DFT results

When MgZnSSe [Pmm2] (at 0.5 GPa) is calculated with r²SCAN, the isotropic average of the lattice thermal conductivity tensor at 300 K is 16.00 W/(m·K) and the average lattice thermal conductivity of the isotopically pure crystal at 300 K is 16.96 W/(m·K). We ran GGA-PBEsol on Hg3Zn5S7Se [P3m1, trigonal] (remark: doubtful) and found that its isotropic average of the lattice thermal conductivity tensor at 300 K is 1.631 W/(m·K). When zinc-blende CdTe [F-43m] is calculated with GGA-PBEsol, the isotropic average of the lattice thermal conductivity tensor at 300 K is 6.438 W/(m·K) and the average lattice thermal conductivity of the isotopically pure crystal at 300 K is 6.593 W/(m·K). Experiment gives it a thermal conductivity of 0.06 W/(cm K) (zincblende). We ran rev-vdW-DF2 on SiSSe [Cmmm] (at 4 GPa) (remark: doubtful) and found that its isotropic average of the lattice thermal conductivity tensor at 300 K is 9.409 W/(m·K) and its average lattice thermal conductivity of the isotopically pure crystal at 300 K is 9.865 W/(m·K). When AgTaO3 [R-3c] is calculated with PET-OMat-S (machine-learned potential), the isotropic average of the lattice thermal conductivity tensor at 300 K is 4.220 W/(m·K), the κ_ph(300 K) perpendicular to the c axis is 4.154 W/(m·K), the c-axis κ_lat at 300 K is 4.354 W/(m·K) and the average lattice thermal conductivity of the isotopically pure crystal at 300 K is 4.224 W/(m·K). When BeHgS2 [R3m, rhombohedral] is calculated with GGA-PBEsol (remark: doubtful: two programs disagree under PBEsol), the isotropic average of the lattice thermal conductivity tensor at 300 K is 3.197 W/(m·K), the κ_ph(300 K) perpendicular to the c axis is 3.934 W/(m·K), the c-axis κ_lat at 300 K is 1.724 W/(m·K) and the average lattice thermal conductivity of the isotopically pure crystal at 300 K is 3.217 W/(m·K). When MgCd2Hg2Te5 [Imm2, orthorhombic] is calculated with r²SCAN (remark: doubtful), the isotropic average of the lattice thermal conductivity tensor at 300 K is 1.094 W/(m·K). When InGa3As4 [R3m, rhombohedral] is calculated with PET-MAD-S 1.6 (machine-learned potential), the isotropic average of the lattice thermal conductivity tensor at 300 K is 18.74 W/(m·K), the κ_ph(300 K) perpendicular to the c axis is 21.21 W/(m·K), the c-axis κ_lat at 300 K is 13.82 W/(m·K) and the average lattice thermal conductivity of the isotopically pure crystal at 300 K is 18.98 W/(m·K). We ran PET-OMat-S (machine-learned potential) on aluminum arsenide and found that its isotropic average of the lattice thermal conductivity tensor at 300 K is 75.24 W/(m·K) and its average lattice thermal conductivity of the isotopically pure crystal at 300 K is 75.24 W/(m·K). In the lab, it shows a thermal conductivity of 91 W/(m K) (300 K, handbook value). When Al2B3N5 [R3m, rhombohedral] (-2.25% isotropic strain within the (0001) plane) is calculated with PET-MAD-S 1.6 (machine-learned potential), the isotropic average of the lattice thermal conductivity tensor at 300 K is 145.5 W/(m·K), the κ_ph(300 K) perpendicular to the c axis is 182.4 W/(m·K), the c-axis κ_lat at 300 K is 71.56 W/(m·K) and the average lattice thermal conductivity of the isotopically pure crystal at 300 K is 154.9 W/(m·K). We ran PET-OMat-S (machine-learned potential) on B5N3PAs [Imm2, orthorhombic] (under 6 GPa pressure) and found that its isotropic average of the lattice thermal conductivity tensor at 300 K is 77.91 W/(m·K) and its average lattice thermal conductivity of the isotopically pure crystal at 300 K is 81.94 W/(m·K). We ran PET-MAD-S 1.6 (machine-learned potential) on chalcopyrite copper indium sulfide [I-42d, tetragonal] (under 1.5 GPa pressure) and found that its isotropic average of the lattice thermal conductivity tensor at 300 K is 6.577 W/(m·K), its κ_ph(300 K) perpendicular to the c axis is 6.270 W/(m·K), its c-axis κ_lat at 300 K is 7.192 W/(m·K) and its average lattice thermal conductivity of the isotopically pure crystal at 300 K is 6.598 W/(m·K). When CuInS2 (chalcopyrite, I-42d) at ambient pressure is measured, the thermal conductivity is 0.037 W/(cm K).